compound  symmetry  case  method  remark  result  lab value
Cs3TeO4F  No. 215  +1.5% biaxial strain parallel to (111)  r²SCAN  -  a 6.218 angstrom; ρ 4.211 g/cc; mean nearest-neighbor separation 2.376 angstrom; shortest center-to-vertex distance in the F coordination polyhedron 3.072 angstrom; largest F–ligand distance in the first coordination shell 3.146 angstrom; strain along the (111) plane normal -1.208 %  -
ZrAu2Al  No. 225  -  r2SCAN+rVV10  -  calculated energy band gap 0.00 eV  -
NaRhF6  No. 148  -1.6% biaxial strain parallel to (0001)  GGA-PBEsol  -  lowest Γ-point phonon frequency excluding acoustic modes (imaginary reported as negative) 65.42 cm⁻¹  -
ordered InP0.5As0.5  No. 156  -  PET-OMat-S (machine-learned potential)  -  lowest Γ-point phonon frequency excluding acoustic modes (imaginary reported as negative) 29.03 cm⁻¹  -
CaPdO3  No. 12  -  vdW-DF  doubtful  hole effective mass mh* harmonically averaged over directions 2.782 m_e  -
tellurium(VI) oxide (TeO3)  No. 167  -1.2% biaxial strain parallel to (0001)  LAK  -  strain energy 2.304 meV/atom; mean in-plane normal stress in the tension-positive convention -1.936 GPa  -
BiTe2  No. 12  -  PET-OMat-S (machine-learned potential)  -  mean atomic volume 35.7 Å^3/atom  -
HfZr2  P6/mmm  -  vdW-DF3-opt2  -  density of states N(E) averaged over approximately EF ± 0.2 eV 0.787 states/eV per atom; mean magnitude of the group velocity on the Fermi surface 3.675 10⁵ m/s  -
ordered WOI1.5Br2.5  No. 1  -  rVV10  doubtful  hole effective mass mh* harmonically averaged over directions 0.419 m_e  -
chalcopyrite copper aluminium ditelluride  -  -  HSE  -  calculated energy band gap 2.23 eV  band gap 2.06 eV
ordered Cd0.5Hg0.25Zn0.25Se  No. 115  -  PET-OMAD-S (machine-learned potential)  -  C44 24.64 GPa; Hill-averaged Poisson ratio 0.355; vL (polycrystal) 3.490 km s⁻¹; S-wave velocity of the polycrystalline material 1.655 km s⁻¹; Debye temperature derived from elastic moduli 185.3 K  -
Mn2CoZn  No. 99  P = 2.5 GPa  PBEsol+DMFT  -  highest long-lived on-site d-electron moment in the paramagnetic (PM) phase 3.416 μ_B; largest instantaneous d-electron local moment 3.581 μ_B  -